Computed values

Compound  Symmetry  Case  Method  Average volume per atom [A^3/atom]  lab value
BaCu2GeS4  P3121  -  DFT (PBEsol)  21.0  BaCu2GeS4 (P31): volume = 21.65 Å³/atom (diffraction)
BP (boron monophosphide)  P-6m2, No. 187  uniaxial strain ε = -2% along [1-100]  DFT-LDA  15.3  unstrained BP (F-43m): volume = 11.68 Å³/atom (diffraction)
TiZrSe₂Te₂  P3m1, No. 156  -  rVV10  27.0  -
Mg₂SiGeBi₄  I-4, No. 82  -  AM05  34.0  -
W₃MoO₁₂  Pm, No. 6  -  PET-OMAD-S (machine-learned potential)  13.9  -
ZnMgSSe  Pmm2, No. 25  -1% biaxial strain parallel to (001)  DFT (PBEsol)  22.3  -
CdI2-type germanium ditelluride  -  -  BEEF-vdW  29.1  -
AlGaPN  P-4m2, No. 115  -  DFT (PBEsol)  15.1  -
CaS₂ (calcium disulphide)  Immm, No. 71  -  WC  22.8  -
Cu₃IrHgMg  R3m, No. 160  -  BEEF-vdW  15.7  -
CdK₂Cs₂P₂  R-3m, No. 166  -  optB88-vdW  39.9  -
Mo  Im-3m  +0.5% uniaxial strain along [110]  r2SCAN meta-GGA  15.7  unstrained Mo (Im-3m): volume = 15.59 Å³/atom (diffraction)
PtPdH₆  R-3, No. 148  -  DFT (PBEsol)  8.1  -
δ′-Ti2N  I41/amd  +1% biaxial strain in the (001) plane  DFT (PBEsol)  12.5  unstrained Ti2N (I41/amd): volume = 12.58 Å³/atom (diffraction)
beta-AuTi₃  -  -  EAM (force field)  18.4  volume = 16.54 Å³/atom (diffraction)
SnIn₂Ag₂Sb  P-4m2, No. 115  -  DFT (PBEsol)  24.4  -
LaY3Pd4O10  Pm  -2.4% biaxial strain in the (001) plane  PET-MAD-S 1.6 (machine-learned potential)  12.6  -
Sn₃HfS₈  P-3m1, No. 164  -  r2SCAN+D3(BJ)  23.0  -
NiBaAs  P-6m2, No. 187  -  PET-OMat-S (machine-learned potential)  24.4  -
InB₄NSb₄  R3m, No. 160  -  r2SCAN meta-GGA  17.8  -
Ni₁₀SiGe  P-1, No. 2  -  DFT (PBEsol)  10.5  -
Ru₅NiPd₂  I4/mmm, No. 139  -  DFT (PBEsol)  13.3  -
Hf2NbRh6Zn3  Immm  -1.5% uniaxial strain along [010]  r2SCAN meta-GGA  14.9  -
Zn₂CdTe₃  Cc, No. 9  -1.5% biaxial strain parallel to (001)  r2SCAN meta-GGA  30.0  -
Mg2NiAu3  R-3m  -  EAM (force field)  17.7  -
Al₅InAs₃P₃  P3m1, No. 156  -  DFT (PBEsol)  22.4  -
InYSi₂O₇  C2, No. 5  -  r2SCAN meta-GGA  12.4  -
Bi₂Se₃ (bismuth triselenide)  P2₁/m, No. 11  -  DFT (PBEsol)  30.4  Bi2Se3 (R-3m): volume = 28.38 Å³/atom (diffraction)
RhRuLa₂Ge₂  P-4m2, No. 115  -  PET-OMat-S (machine-learned potential)  22.3  -
Na₂GeMoN₄  I-4, No. 82  -  r2SCAN meta-GGA  14.1  -
GaAlCdSe₃Te  P1, No. 1  +3% biaxial strain parallel to (100)  DFT (PBEsol)  27.9  -
Be₂Ge₂P₃Sb  C2, No. 5  -  PBEsol+SOC  18.9  -